Computed values

[DFT-PBEsol] monoclinic PbGeO4 (space group P21/c): elastic Debye temperature = 451.0 K
[DFT (r2SCAN)] hexagonal SrGa2 (space group P6/mmm): formation energy = -0.61 eV per atom
[DFT (r2SCAN)] rhombohedral CdInPS (space group R3m): volume = 25.6 Å³ per atom
[DFT-PBEsol] Sn2Pt2S7Te (space group Cm), +5.4% shear strain between [001] and [010]: theoretical band gap = 0.36 eV
[DFT (r2SCAN)] hexagonal RuPd5 (space group P-62m): lowest optical phonon at the zone centre (negative if imaginary) = 90.55 cm⁻¹
[r2SCANh+SOC] orthorhombic Sr2SnO4 (space group Cmce), 2.5 GPa: theoretical smallest direct gap = 4.858 eV; vs expt.: Sr2SnO4 (Cmce) at ambient pressure: optical gap 4.6 eV (roughly, at an unstated temperature, by optical absorption)
[HSE06+BSE] 2H-YCuO2: binding energy of the lowest direct exciton = 1.008 eV, energy of the lowest bright exciton = 3.498 eV, onset of strong absorption (10 per μm) = 3.284 eV, reflectance at 589 nm = 15.93 %, refractive index at 589 nm = 2.328
[r2SCAN+D3(BJ)] monoclinic SrH2Se2 (space group C2/m): volume = 24.4 Å³ per atom
[r2SCAN+D3(BJ)] orthorhombic MoNbS2Se2 (space group Amm2): volume = 19.9 Å³ per atom
[DFT-PBEsol] rhombohedral Hg2Zn5S4Se3 (space group R3m): bulk modulus = 65 GPa
[DFT-PBEsol] monoclinic SrCaMg4P2As2 (space group Cm): hole mass (harmonic mean over directions) = 0.319 m_e, shear modulus (Hill average) = 39.90 GPa, Young's modulus (Hill average) = 96.40 GPa, highest zone-centre vibration of the computed cell = 336.2 cm⁻¹, energy of mixing from CaMg2PAs and SrMg2PAs in the P3m1 structure = 5.094 meV/atom, Poisson's ratio (Hill average) = 0.208
[MS0] orthorhombic PtPd3 (space group Cmmm): volume = 14.5 Å³ per atom